Computed values

## Hf4IrAu in P4/mmm
r2SCAN results
electronic density of states near the Fermi level (within about 0.2 eV): 0.465 states/eV per atom

## Ca2Al2Se5 in P-3m1, No. 164, +1% biaxial strain in the (0001) plane
rVV10 results
remark: without LO-TO splitting
ω_max(Γ): 440 1/cm

## NbV2Si6 in C222, No. 21
LDA results
remark: doubtful: it includes the strain energy of another functional's geometry
formation energy per atom: -0.56 eV/atom

## Li3Ga in Fm-3m, No. 225, at 3 GPa
HSEsol results
remark: without LO-TO splitting
ω_max(Γ): 429 1/cm

## Li2HgSiSe2Te2 in Fmm2, No. 42
r2SCAN results
cell volume per atom: 27.3 Å³/atom

## InGaPSb in P3m1, -1% biaxial strain in the (0001) plane
MGGAC results
electronic density of states near the Fermi level (within about 0.2 eV): 0.061 states/eV per atom

## BeCdSi2P4 in I-4, No. 82
r2SCAN results
calculated E_gap: 1.64 eV

## AgHSe in Aem2, No. 39, +3% biaxial strain in the (100) plane
r2SCAN+D3(BJ) results
unit-cell parameter a: 6.571 Å
lattice parameter b: 6.129 Å
cell length c: 6.138 Å
density ρ: 5.048 g/cm3
average distance from each atom to its closest neighbor: 1.815 Å
shortest H–X distance (X in the first shell): 1.471 Å

## In2Al2P3As in P-4m2, +3% uniaxial strain along [110]
mBEEF results
cell volume per atom: 23.8 Å³/atom

## strontium fluorotitanate in R-3m, No. 166
r2SCAN results
harmonic mean of the directional hole effective masses: 2.825 m₀

## WNbFe in Imma, No. 74
LDA results
remark: doubtful: it includes the strain energy of another functional's geometry
formation energy per atom: 0.25 eV/atom

## Ga2AlN3 in I-4m2
mBEEF results
calculated E_gap: 2.93 eV
lab value: Ga2AlN3 (alloy, P63mc): band gap = 4.09 eV (film, photoluminescence peak)

## BaAuAgSn2 in F222, No. 22
PET-OMat-S (machine-learned potential) results
maximum zone-centre phonon frequency ω_max of the modelled cell: 153.7 1/cm

## Zr6WPt in I4/mmm, No. 139, -2.4% uniaxial strain along [110]
r2SCAN results
average lateral strain: 0.845 %

## Al6Sn5 in R-3c
LDA results
calculated direct gap E_g,dir: 0.509 eV

## Rb4IBr3F4 in Amm2
r2SCAN results
formation energy per atom: -2.02 eV/atom